Computed values

At the PBE+D3(BJ) level, GaInS2 in R3m shows a V/N of 23.6 Å³ per atom.
As measured, SnSe (orthorhombic (GeS-type, Pnma)) has an ionisation energy of 4.92 eV ((100) face, XPS secondary cut-off). At the DFT (PBEsol) level, a (0 0 1)-oriented rock-salt SnSe surface (d_slab = 8.9 Å) shows an ionisation energy of 4.07 eV.